Measurements on MgTa2O6 (P42/mnm) find a volume of 11.38 Å³/atom (diffraction). Calculations on magnesium ditantalate (P-31m, No. 162) with r2SCAN yield a volume of 12 Å³ per atom.

With r2SCAN, we obtain for YAc8Sc7O24 (P-1, No. 2) a bulk modulus of 155 GPa.

With r2SCAN, we obtain for LaTiN2 (Pmmn, No. 59) a volume of 14 Å³ per atom.

Calculations on La2CrO6 (C2/c, No. 15) with r²SCAN+U yield a shear modulus of 37 GPa and a Young's modulus of 100 GPa.